Simulation summary

| crystal | space group | case | method | result | experiment |
|---|---|---|---|---|---|
| PbZn3SeTe3 | Pmm2 | - | r²SCAN+rVV10 | mean atomic volume 30.5 Å³ per atom | - |
| WNb | P2_1/m | at the lattice parameters of TaNb | SCAN+rVV10 | mean density of states in a window of roughly ±0.2 eV centred on E_F 0.742 states/eV per atom; mean Fermi speed 5.666 10⁵ m/s | - |
| Mo2IrSi3 | P4/mmm | - | LDA | mean density of states in a window of roughly ±0.2 eV centred on E_F 0.596 states/eV per atom | - |
| Co2Ni3Ag | P4/mmm | - | r2SCAN | a 2.572 angstrom; cell parameter along the c axis 10.68 angstrom; density ρ 9.448 g cm⁻³; avg. NN distance r_NN 2.452 angstrom; average nearest-neighbor distance around Ag (CN = 12) 2.689 angstrom | - |
| CdI2-type HfS2 | - | +1% [1-100] uniaxial strain | HSE06+D3(BJ) | calculated energy band gap 1.84 eV | unstrained HfS2 (1T octahedral layered, P-3m1): band gap 1.96 eV |
| TaTiSi2 | Pmn2_1 | - | HISS | calculated energy band gap 0.00 eV | - |
| P8SeS3 | Cm | - | r²SCAN+D3(BJ) | mean atomic volume 19.9 Å³ per atom | - |
| N4S5 | P2_1 | - | DD-RSH-CAM | calculated E_g (direct) 2.377 eV | - |
| Cd4Co | I4/m | - | r2SCAN | mean atomic volume 18.8 Å³ per atom | - |
| RuCo2NiSi8 | P4/mmm | (001)-plane biaxial strain: +2% | r2SCAN | out-of-plane strain normal to (001) -3.110 % | - |
| As4S3O | P1 | - | r²SCAN+D3(BJ) | lowest optical-branch frequency at the BZ center (negative for an imaginary mode) 53.82 cm-1 | - |
| Ge2Sb2O | Cmc2_1 | - | HSE06 | calculated energy band gap 0.49 eV | - |
| TiTa2W | C2 | - | r2SCAN | mean atomic volume 17.1 Å³ per atom | - |
| CdHgSTe | R3m | - | Stillinger-Weber (force field) | lowest optical-branch frequency at the BZ center (negative for an imaginary mode) 32.69 cm-1 | - |
| double perovskite Sr2AlTaO6 | - | -2.4% [001] uniaxial strain | r2SCAN | calculated E_g (direct) 4.084 eV | - |
| Mg3Zr4Al | P4/mmm | - | rSCAN | mean atomic volume 21.0 Å³ per atom | - |